Simulation summary

Formula	Space group	Method	Remark	Mean atomic volume [Å³/atom]	measured
beta-K2SO4-type thallous selenate	-	BEEF-vdW	it relaxed far from the starting structure	22	volume = 18.84 Å³/atom (291 K, diffraction)
calcite-type gallium orthoborate	-	r2SCAN0	-	8	volume = 8.53 Å³/atom (100 K, diffraction)
rock-salt RbH	Fm-3m	optB86b-vdW	-	26	volume = 27.50 Å³/atom (diffraction)
rock-salt HfN	Fm-3m	r2SCAN+rVV10	-	12	volume = 11.53 Å³/atom (diffraction)
TlSe-type thallium indium telluride	-	vdW-DF3-opt2	-	33	volume = 32.28 Å³/atom (diffraction)
sodium bromate (NaBrO3)	P213	RPBE	-	18	volume = 15.09 Å³/atom (diffraction)
LiCrGe2O6 pyroxene	-	B3LYP	-	11	volume = 10.79 Å³/atom (295 K, diffraction)
L12 trinickel silicide	-	LDA	-	10	-
NaCl-type potassium bromide	-	vdW-DF2	-	37	volume = 35.69 Å³/atom (diffraction)
K3NaSn3Se8	P4/nbm	HSE06	-	32	-
Nb	Im-3m	revPBE	-	18	volume = 18.56 Å³/atom (diffraction)
chalcopyrite-type zinc silicon diphosphide	-	r2SCAN+D3	-	19	-